Formula, Space group, experimental value, Theory, Remark, Result
perovskite BaZrS3, Pnma, "a = 7.06, b = 9.981, c = 7.025 Å (on the paper's own axes)", r²SCANh, -, lattice parameter along the a axis 7.121 Å; b-axis lattice constant 10.015 Å; c 7.029 Å
EuIr2Si2 (europium iridium silicide), I4/mmm, volume 16.78 Å³/atom (diffraction), r²SCAN+D4, -, V/N 16.9 Å^3/atom
rock-salt NaI, -, bulk modulus 17.9 GPa (4.2 K), r²SCAN+D4, -, bulk modulus 18 GPa
epsilon-FeSi, P213, -, r²SCAN+D4, the highest of several; with PBEsol+U's ε∞, Γ-point LO phonon wavenumber 516 cm-1
rock-salt YbP, -, "C44 62 GPa (NaCl structure, single crystal, Brillouin scattering)", BEEF-vdW, -, elastic constant C33 153 GPa; elastic constant C44 22.9 GPa; elastic constant C66 22.9 GPa
paratellurite (TeO2), -, "a = 4.81, c = 7.613 Å (paratellurite, tetragonal)", optB88-vdW, -, lattice parameter along the a axis 4.871 Å; c 7.556 Å
NaCl-type RbBr, -, a = 6.87 Å (NaCl structure), r²SCAN0, -, lattice parameter along the a axis 6.910 Å
Ba2BiFeS5 (barium bismuth iron sulfide), Pnma, -, revPBE+D3, in its own antiferromagnetic order, net magnetization 0.00 μ_B/atom
Tl3PS4, Pnma, volume 26.53 Å³/atom (diffraction), HSE06 hybrid DFT, -, V/N 29.4 Å^3/atom
γ-Si3N4, -, "Si3N4 (P63/m): volume 10.40 Å³/atom (295 K, diffraction)", HSE06 hybrid DFT, -, V/N 8.2 Å^3/atom
full-Heusler Ru2VSi, -, -, OFR2, in its own antiferromagnetic order, net magnetization 0.00 μ_B/atom
alpha-SnSe, Pnma, SnSe (Fm-3m): volume 27.27 Å³/atom (diffraction), LAK, -, V/N 32.1 Å^3/atom